First-principles data

Compound  Symmetry  Case  Theory  Result  measured
Br  P21/c  -  HSE06+D3(BJ)  theoretical lowest direct band-gap energy E$_{dir}$ 2.825 eV  -
CsPdBr3  C2/m  +4.5% biaxial strain in the (100) plane  optB88-vdW  theoretical lowest direct band-gap energy E$_{dir}$ 1.093 eV  -
Ca2AuO2Cl  R-3m  -  HSE06  theoretical lowest direct band-gap energy E$_{dir}$ 4.118 eV  -
GaNbO4  Cmcm  on the lattice of LuNbO4  HSE06  theoretical lowest direct band-gap energy E$_{dir}$ 4.574 eV  -
Al$_2$BiLaO$_6$  #44  +3% strain along the [100] axis, no transverse cell relaxation  HSE06  theoretical lowest direct band-gap energy E$_{dir}$ 5.095 eV; elastic strain energy 10.06 meV per atom; stress along the uniaxial loading direction (positive for tension) 9.524 GPa  -
wurtzite GaN  P63mc  -1.2% uniaxial strain along [1-100]  B3LYP  theoretical lowest direct band-gap energy E$_{dir}$ 3.546 eV  unstrained GaN (P63mc): band gap = 3.34 eV
Al5N2P3  R3m  -1.6% uniaxial strain along [11-20]  HISS  theoretical lowest direct band-gap energy E$_{dir}$ 1.001 eV; elastic strain energy 2.121 meV per atom; stress along the uniaxial loading direction (positive for tension) -2.710 GPa  -
GaInCdSe$_2$Te$_2$  #5  ε_[001] = +2.4%, uniaxial  DSH  theoretical lowest direct band-gap energy E$_{dir}$ 2.042 eV  -
Sn$_2$Pb$_3$Se$_2$Te$_3$  #160  -  HSE06  theoretical lowest direct band-gap energy E$_{dir}$ 0.615 eV  -
CaSn2S3  P-3m1  on the lattice of CaSn2Se3  DD-RSH-CAM  theoretical lowest direct band-gap energy E$_{dir}$ 1.162 eV  -
AlInPAs  #25  +1% (001) biaxial strain  M06-SX  theoretical lowest direct band-gap energy E$_{dir}$ 1.939 eV  -
WCaO$_4$  #88  -0.75% (001) biaxial strain  RS-DDH  theoretical lowest direct band-gap energy E$_{dir}$ 6.671 eV  -